Calculated properties

1. BaSrHfZrO6 (space group Pmmm, #47), +1% uniaxial strain along [001], other dimensions held: r2SCAN meta-GGA electron effective mass 0.51 mₑ
2. BaSrPbZrO6 (space group F-43m, #216): MACE-MPA-0 (machine-learned potential) frequency of the lowest Γ-point optical mode (negative values denote imaginary frequencies) -160.7 cm^-1
3. RbAlO2 (space group Fd-3m), +3% biaxial strain in the (110) plane: DFT-LDA electron effective mass 0.37 mₑ
4. YCr2B6 (space group Immm): r2SCAN meta-GGA crystal density 5.233 g/cm3, mean NN distance 1.933 Å, a 3.064 Å, lattice parameter b 6.458 Å, length of lattice vector c 8.267 Å, mean Y-site bond distance (CN = 26) 3.011 Å
5. Bi2O2Se (space group I4/mmm), +3.6% biaxial strain in the (110) plane: GW (G0W0 from PBE) theoretical band gap 0.95 eV
6. Heusler AuCuZn2, +2% uniaxial strain along [111]: r²SCAN+D3(BJ) D(E) averaged from about 0.2 eV below to about 0.2 eV above EF 0.235 states/eV per atom, mean Fermi speed 14.09 10⁵ m/s
7. Bi2MnFeO6 (space group R3, #146), +1% biaxial strain in the (0001) plane: DFT (PBEsol) net magnetization 0.70 μ_B/atom
8. Cd7S4Se3 (space group R3m): PBEsol+D3(BJ) direction-averaged hole mass mh (harmonic mean) 0.301 mₑ
9. MnZnOS (space group P3m1, #156), -0.75% uniaxial strain along [0001]: DFT (PBE) maximum spin magnetic moment on a single atom 4.423 μB, energy difference ΔE with respect to the unstrained lattice 0.332 meV per atom, uniaxial stress (+ tensile, − compressive) -0.779 GPa
10. Fe2PtPd (space group Pmm2, #25), no spin: DFT (PBEsol) mean atomic volume 12.4 Å³ per atom
11. Y2Cl3 (space group C2/m, #12), +1.2% biaxial strain in the (001) plane: PET-OMat-S+D3(BJ) (machine-learned potential) mean atomic volume 25.8 Å³ per atom
12. Mg2LaNi9 (space group R-3m, #166): DFT (PBEsol) mean atomic volume 13.2 Å³ per atom
13. PbMgI4 (space group R-3m, #166): HSE06@PBE theoretical band gap 2.23 eV
14. TlInP2 (space group R3m), +2% biaxial strain in the (11-20) plane: MACE-MPA-0+D3(BJ) (machine-learned potential) (remark: without LO-TO splitting) highest Γ-point phonon frequency 312 cm^-1
15. InAlN2 (space group Pna2_1, #33): PW91 theoretical band gap 1.75 eV; vs expt.: Al0.5In0.5N (alloy, wurtzite, P63mc): optical gap 2.56 eV (film, sputtered on sapphire, degenerate n-type 10^20-10^21 cm-3, Burstein-Moss shifted)
16. Ba2ZnWO6 (space group Fm-3m): DFT (PBEsol) theoretical lowest direct band-gap energy E_dir 3.106 eV
17. Ta3Nb3CN5 (space group Cm, #8), -1.6% biaxial strain in the (001) plane: MACE-MPA-0 (machine-learned potential) mean atomic volume 10.7 Å³ per atom
18. SnPtSe4 (space group P3m1): r²SCAN+D3(BJ) mean atomic volume 24.1 Å³ per atom
19. La4Ni3O8 (space group I4/mmm, #139), -1% biaxial strain in the (100) plane: DFT (PBE) (remark: doubtful) D(E) averaged from about 0.4 eV below to about 0.4 eV above EF 0.243 states/eV per atom, spin polarization near EF -36.31 %, maximum spin magnetic moment on a single atom 0.604 μB
20. eta2-AlCu, +3% biaxial strain in the (001) plane: r2SCAN meta-GGA (remark: doubtful) energy difference ΔE with respect to the unstrained lattice 17.15 meV per atom
21. AuZnH2 (space group P4/mmm, #123): DFT (PBEsol) D(E) averaged from about 0.2 eV below to about 0.2 eV above EF 0.145 states/eV per atom
22. CsGaF4 (space group I-4m2, #119): DFT (PBE) a 7.904 Å, crystal density 3.532 g/cm3, mean NN distance 2.023 Å
23. ZrSi2N4 (space group P21/m), on the lattice of GeSi2N4: HSE06@PBE theoretical band gap 3.29 eV
24. YCd3 (space group Fm-3m): PW91 mean atomic volume 23.2 Å³ per atom; vs expt.: volume 25.45 Å³/atom (diffraction)